Computed values

VCuZn2 (space group P4/mmm) was studied in LDA (VWN) (remark: not the ground state), where its net spin moment equals 0.00 Bohr magnetons per atom.

Within PBEsol, ordered Hg0.5Cd0.5S0.5Te0.5 (space group R3m) (+2% (0001) biaxial strain) (remark: without LO-TO splitting) is found to have a maximum zone-center phonon frequency (no LO-TO splitting) of 255 cm⁻¹.

Within HISS, Cu3CS4 (space group I-42m) (-1% [001] uniaxial strain) is found to have a computed VBM–CBM gap of 0.00 eV.

Ni3Fe2Co3 (space group Pm) was studied in PBEsol (remark: doubtful: the run may have ended in a false, metastable or unconverged electronic or spin state), where its density of states within about 0.4 eV of the Fermi energy equals 1.457 states/eV per atom, its spin polarization near the Fermi level equals -16.16 % and its maximum site-projected spin moment equals 1.944 μ_B.

Within HSE06, Ba3GeS4 (space group P4/mmm) is found to have an a of 4.414 angstrom, a cell length c of 12.36 angstrom, a D_calc of 4.226 g/cc and a mean nearest-neighbour distance of 2.951 angstrom.

ordered Cu2Hf0.5Zr0.5Se3 (space group Pm) (+1.6% [010] uniaxial strain) was studied in rev-vdW-DF2, where its energy difference ΔE with respect to the unstrained lattice equals 1.718 meV/atom and its applied uniaxial stress (σ > 0 for tension) equals 1.612 GPa.

Within PBEsol, ordered Mg0.5Hg0.25Zn0.25Se (space group R3m) is found to have a B_0 of 52 GPa.

Within PBEsol0, Be2HgSe3 (space group Cc) is found to have a computed lowest direct bandgap of 3.156 eV.

HgSe (space group Pnma) was studied in rev-vdW-DF2, where its cell volume per atom equals 27.1 Å³ per atom. When HgSe (F-43m) is measured, the volume is 27.98 Å³/atom (diffraction).

Within PBEsol+DMFT, IrRh6In (space group P4/mmm) is found to have a highest long-lived on-site d-electron moment in the paramagnetic (PM) phase of 0.120 μ_B, a largest equal-time local magnetic moment of any d shell of 1.315 μ_B and a mass enhancement factor of 1.169.

IrCo6Ti5 (space group Cmmm) was studied in PBEsol, where its cell volume per atom equals 12.4 Å³ per atom.

CoNiCuAl (space group P4mm) was studied in vdW-DF-cx, where its net spin moment equals 0.41 Bohr magnetons per atom.

CrCo2 (space group Cmcm) (+2% (001) biaxial strain) was studied in HSE06, where its computed VBM–CBM gap equals 0.00 eV.

Within OFR2, Co2AlSi (space group Fm-3m) (ferromagnetic configuration) is found to have a density of states within about 0.4 eV of the Fermi energy of 0.317 states/eV per atom, a spin polarization near the Fermi level of 52.11 % and a maximum site-projected spin moment of 0.642 μ_B.

FeCo4Zn2Sn (space group P4/mmm) was studied in MACE-MPA-0 (machine-learned potential) (remark: without LO-TO splitting), where its maximum zone-center phonon frequency (no LO-TO splitting) equals 245 cm⁻¹.

LaCoInGaBi (space group P-1) (P-1 atomic arrangement) was studied in r²SCAN, where its cell volume per atom equals 24.3 Å³ per atom.

Ni2Cu4SnSb7 (space group Pm) was studied in mBEEF (remark: doubtful: it includes the strain energy of another functional's geometry), where its formation energy equals -0.06 eV/atom.

fcc Ar (space group Fm-3m) (at 3 GPa) was studied in sX-LDA, where its computed VBM–CBM gap equals 10.08 eV. Experiment gives Ar (fcc, Fm-3m) at ambient pressure a band gap of 14.2 eV.

t-HfO2 (+1.6% [110] uniaxial strain) was studied in PBEsol (remark: doubtful: the result may have an error that comes from the set-up or the analysis), where its electron effective mass m* equals 0.78 m_0.

Sr2V2O7 (space group C2/m) was studied in r²SCAN, where its formation energy equals -3.04 eV/atom.

CCl3F (space group Pnma) was studied in r2SCAN+D3(BJ), where its D_calc equals 2.030 g/cc, its mean nearest-neighbour distance equals 1.597 angstrom, its a equals 8.330 angstrom, its lattice parameter b equals 9.100 angstrom, its cell length c equals 5.930 angstrom and its d_avg (Cl site to first-shell neighbours) equals 1.767 angstrom.

PbCdSe2 (space group I-42d) was studied in PBEsol (remark: doubtful: the cell is unstable against strain in DFT), where its elastic modulus C11 equals 50.13 GPa, its elastic modulus C12 equals 41.22 GPa, its elastic modulus C13 equals 39.00 GPa, its elastic modulus C33 equals 40.04 GPa and its elastic modulus C44 equals 0.17 GPa.

Within r2SCAN+rVV10, ordered GaP0.2As0.6Sb0.2 (space group Imm2) is found to have a m_h* (harmonic average over directions) of 0.130 m_0.

PbGa2Te4 (space group Cccm) was studied in PET-OMat-S (machine-learned potential) (remark: without LO-TO splitting), where its maximum zone-center phonon frequency (no LO-TO splitting) equals 221 cm⁻¹.